Calculations on ordered In0.5Ga0.5P0.5As0.5 [P-4m2] with DFT-PBEsol yield a calculated largest energy gap near the Fermi level of 0.380 eV and a calculated energy gap between occupied and unoccupied states of 0.380 eV.
Calculations on N substituting for P (site 2 of 2) in Ga4P3Sb [I-42m] (1 in 12) with PBE0 yield a calculated largest energy gap near the Fermi level of 2.071 eV and a calculated energy gap between occupied and unoccupied states of 2.071 eV.
Calculations on BaPdTe [P63/mmc] with LAK yield a calculated largest energy gap near the Fermi level of 0.302 eV and a calculated energy gap between occupied and unoccupied states of 0.302 eV.
With DFT-PBEsol, we obtain for CuFSrTe [P4/nmm] a calculated largest energy gap near the Fermi level of 1.429 eV and a calculated energy gap between occupied and unoccupied states of 1.429 eV.
With DFT-HSE06, we obtain for Y2CN2O2 [P-3m1] a calculated largest energy gap near the Fermi level of 5.210 eV and a calculated energy gap between occupied and unoccupied states of 5.210 eV.
Calculations on a S-for-N substitution in Al3BNP3 [Cm] (with 16.7% sulfur) with DFT-HSE06 yield a calculated largest energy gap near the Fermi level of 1.022 eV and a calculated energy gap between occupied and unoccupied states of 0.000 eV.
With DFT-HSE06, we obtain for a neutral Al vacancy (site 1 of 6) in Al6As5GaP2 [Imm2] (28-atom supercell) (remark: doubtful: the cell, or its vacuum, may be too small for this result) a calculated largest energy gap near the Fermi level of 1.187 eV.
As measured, undoped In0.5Ga0.25Al0.25P (alloy, F-43m) has a band gap of 2.25 eV (disordered alloy, at direct-indirect crossover composition). Calculations on a neutral P vacancy (next to 1 Ga and 3 In) in ordered In0.5Ga0.25Al0.25P [Pc] (32-atom supercell) with DFT-PBEsol yield a calculated largest energy gap near the Fermi level of 0.659 eV and a calculated energy gap between occupied and unoccupied states of 0.000 eV.
Measurements on undoped Ba5Nb4O15 (layered perovskite, P-3m1) find a band gap of 3.85 eV. Calculations on a Na-for-Ba substitution (site 3 of 3) in hexagonal perovskite Ba5Nb4O15 (site fraction 1/5) with DD-RSH-CAM yield a calculated largest energy gap near the Fermi level of 3.235 eV, a calculated energy gap between occupied and unoccupied states of 1.388 eV, a total spin magnetic moment of the cell of 1 Bohr magnetons and a maximum local spin moment of 0.675 Bohr magnetons.
Experiment gives undoped P (black phosphorus, Cmce) a band gap of 0.36 eV (powder, microwave conductivity). With rVV10, we obtain for the neutral vacancy (site 3 of 4) in P [Amm2] (24-atom supercell) a calculated largest energy gap near the Fermi level of 0.417 eV and a calculated energy gap between occupied and unoccupied states of 0.039 eV.
With DFT-HSE06, we obtain for C23GeSi15Zr9 [P31m] a calculated largest energy gap near the Fermi level of 0.952 eV and a calculated energy gap between occupied and unoccupied states of 0.952 eV.
In the lab, GaLaO3 (Pnma) shows a band gap of 4.4 eV (orthorhombic perovskite). Calculations on orthorhombic GaLaO3 with GW (G₀W₀@PBE) yield a calculated largest energy gap near the Fermi level of 5.277 eV and a calculated energy gap between occupied and unoccupied states of 5.277 eV.
Calculations on an In-for-Zn substitution in Na2SnTe4Zn [I-4] (site fraction 1/4) with r²SCAN+D3(BJ) yield a calculated largest energy gap near the Fermi level of 1.384 eV and a calculated energy gap between occupied and unoccupied states of 0.000 eV.
With DFT-HSE06, we obtain for ZrSn2PtS8 [C2/m] a calculated largest energy gap near the Fermi level of 1.564 eV and a calculated energy gap between occupied and unoccupied states of 1.564 eV.
With DFT (LDA), we obtain for S substituting for O in Hg5O4Cl2 [Ibam] (1 in 16) a calculated largest energy gap near the Fermi level of 0.208 eV and a calculated energy gap between occupied and unoccupied states of 0.208 eV.
Calculations on As substituting for S (site 1 of 2) in SnHgS2 [P3m1] (1 in 18) with optB86b-vdW yield a calculated largest energy gap near the Fermi level of 0.433 eV and a calculated energy gap between occupied and unoccupied states of 0.000 eV.
Calculations on V substituting for Hf (next to 2 S and 4 Se) in a sheet of Hf2Zr3S7Se3 (1 in 4) with HSE12s yield a calculated largest energy gap near the Fermi level of 0.999 eV, a calculated energy gap between occupied and unoccupied states of 0.999 eV, a total spin magnetic moment of the cell of 1 Bohr magnetons and a maximum local spin moment of 1.248 Bohr magnetons.
In experiments on undoped Ba2O5W (Pnma), the band gap is 3.9 eV (powder, UV-vis diffuse reflectance). Calculations on a Pt-for-W substitution in Ba2O5W [Pnma] (site fraction 1/4) with DFT-HSE06 yield a calculated largest energy gap near the Fermi level of 2.437 eV, a calculated energy gap between occupied and unoccupied states of 0.239 eV, a total spin magnetic moment of the cell of 2 Bohr magnetons and a maximum local spin moment of 0.666 Bohr magnetons.
With DFT-PBEsol, we obtain for a Pb-for-Ag substitution in AgO4SrV [P21/m] (site fraction 1/4) a calculated largest energy gap near the Fermi level of 2.025 eV and a calculated energy gap between occupied and unoccupied states of 0.000 eV.
Experimentally, Li0.5Ag0.5GaSe2 (alloy, I-42d) has a band gap of 2.2 eV. Calculations on AgGa2LiSe4 [I-4] with HISS yield a calculated largest energy gap near the Fermi level of 2.827 eV and a calculated energy gap between occupied and unoccupied states of 2.827 eV.
With mTASK, we obtain for orthorhombic LaO4Ta a calculated largest energy gap near the Fermi level of 4.735 eV and a calculated energy gap between occupied and unoccupied states of 4.735 eV.
Calculations on a Cl-for-Se substitution (site 1 of 3) in wurtz-stannite Cu2MgSe4Si (site fraction 1/16) with vdW-DF-cx (remark: doubtful) yield a calculated largest energy gap near the Fermi level of 0.392 eV.
With DFT-PBEsol, we obtain for a Cu-for-Ni substitution in CaF6NiRb2 [Fm-3m] (site fraction 1/4) (remark: doubtful) a calculated largest energy gap near the Fermi level of 2.015 eV.
In experiments on Ba2BiO6Ta (R-3), the band gap is 3.2 eV (film, 40 nm, optical absorption). With DFT-r2SCAN, we obtain for an Y-for-Ta substitution in rhombohedral Ba2BiO6Ta (site fraction 1/4) a calculated largest energy gap near the Fermi level of 2.072 eV and a calculated energy gap between occupied and unoccupied states of 0.000 eV.
With HISS, we obtain for a neutral Mg vacancy (site 1 of 2) in Ba2Mg2Sb3 [P-1] (28-atom cell) (remark: doubtful: the moment doesn't fit the electron count, so bands are partly filled on this k-mesh) a calculated largest energy gap near the Fermi level of 0.512 eV, a calculated energy gap between occupied and unoccupied states of 0.000 eV, a total spin magnetic moment of the cell of 1 Bohr magnetons and a maximum local spin moment of 0.224 Bohr magnetons.
In experiments on undoped GeS2 (phase not stated), the band gap is 3.4 eV. Calculations on a Sn-for-S substitution (site 1 of 3) in GeS2 [Fdd2] (site fraction 1/24) with DFT-PBEsol (remark: doubtful: it relaxed to a cell whose proportions differ from the given one's by over 8%) yield a calculated largest energy gap near the Fermi level of 1.692 eV and a calculated energy gap between occupied and unoccupied states of 1.692 eV.
When undoped ZnSe0.5Te0.5 (alloy, F-43m) is measured, the band gap is 2.12 eV. With mTASK, we obtain for a neutral Zn-on-Te antisite in Zn2SeTe [R3m] (28-atom cell) a calculated largest energy gap near the Fermi level of 1.205 eV and a calculated energy gap between occupied and unoccupied states of 0.818 eV.
Calculations on a Sb-for-Si substitution in InS3Si [P-31m] (site fraction 1/6) with HSE06+D3(BJ) yield a calculated largest energy gap near the Fermi level of 0.568 eV, a calculated energy gap between occupied and unoccupied states of 0.408 eV, a total spin magnetic moment of the cell of 1 Bohr magnetons and a maximum local spin moment of 0.192 Bohr magnetons.
Calculations on a S-for-N substitution in C4CoHgN4Se4 [P1] (site fraction 1/8) with HLE16 yield a calculated largest energy gap near the Fermi level of 0.412 eV and a calculated energy gap between occupied and unoccupied states of 0.412 eV.
Calculations on Si substituting for N in Ba3ZnN2O [P4/mmm] (1 in 8) with DFT-r2SCAN yield a calculated largest energy gap near the Fermi level of 0.637 eV and a calculated energy gap between occupied and unoccupied states of 0.000 eV.
With evGW@r²SCAN, we obtain for Al2InN4Y [P3m1] (ε_biaxial = +3%, strain plane (0001) in the ordered-cell basis) a calculated largest energy gap near the Fermi level of 2.417 eV and a calculated energy gap between occupied and unoccupied states of 2.417 eV.
When undoped CaCd2P2 (P-3m1) is measured, the band gap is 1.58 eV (powder, photoluminescence). With vdW-DF-cx, we obtain for a S-for-P substitution in CaCd2P2 [P-3m1] (with 25% sulfur) a calculated largest energy gap near the Fermi level of 0.286 eV and a calculated energy gap between occupied and unoccupied states of 0.000 eV.